First-principles data

compound; symmetry; system; theory; average volume per atom [Å³/atom]; observed
SrP; Immm; -; r2SCAN meta-GGA; 30.2; SrP (P-62m): volume 28.14 Å³/atom (diffraction)
tetragonal perovskite BTO; -; -; SOGGA; 12.5; volume 12.86 Å³/atom (diffraction)
CaMgZnAl; F-43m; at 1.5 GPa; WC; 20.1; -
ScPdNi4; F-43m; +3% uniaxial strain along [110]; SG4; 12.6; -
SrNiAgGa; R3m; -; r2SCAN meta-GGA; 21.7; -
Nb2PtCu; C2/m; -; GGA-PBEsol; 15.2; -
CsAgAlF6; C2; -; r2SCAN meta-GGA; 18.5; CsAgAlF6 (Pnma): volume 15.37 Å³/atom (diffraction)
ordered HgSe0.2Te0.8; Imm2; -; SCAN+rVV10; 32.7; -
Hg3Sb2Cl2; P-1; -; r2SCAN+D3(BJ); 32.9; -
Ru4Cu3NiP4; P-43m; -; r2SCAN meta-GGA; 13.2; -
IrPb; Cmcm; -; GGA-PBEsol; 20.7; IrPb (P63/mmc): volume 19.21 Å³/atom (diffraction)
CaCu2Si2; Fmmm; -; PET-OMAD-S (machine-learned potential); 15.7; CaCu2Si2 (I4/mmm): volume 16.32 Å³/atom (diffraction)